DFT results

With HSE06, we obtain for TaBO4 in I41/amd, no. 141 a volume of 8.8 Å³/atom. As measured, TaBO4 (I41/amd) has a volume of 8.82 Å³/atom (diffraction).
With GGA-PBE, we obtain for MnSCl in Pmmn, no. 59 a volume of 24.0 Å³/atom.